Computed values

Formula  Symmetry  System  Functional  Mean atomic volume [Å3/atom]  experiment
antifluorite lithium telluride  Fm-3m  (001) biaxial strain, ε = -1.5%  r2SCAN  22.5  unstrained Li2Te (Fm-3m): volume 22.93 Å³/atom (diffraction)
CaSr2BaTe4  P2/m  (100) biaxial strain, ε = +1%  rev-vdW-DF2  37.8  -
Mg2Cu3Si  R-3m  -  MACE-MPA-0 (machine-learned potential)  14.5  -
InFrTe2  P63/mmc  -  PET-MAD-S 1.6 (machine-learned potential)  38.3  -
NiCo3Rh2  C2/m  -  HSE12s  13.4  -
AlTa8  I4/mmm  (001) biaxial strain, ε = -0.5%  r²SCAN+SOC  17.8  -
KCa2InBr6  R3  -  LDA  31.9  -
AuLa2LiO2Se2  P-4m2  (001) biaxial strain, ε = +1.6%  LDA  18.3  -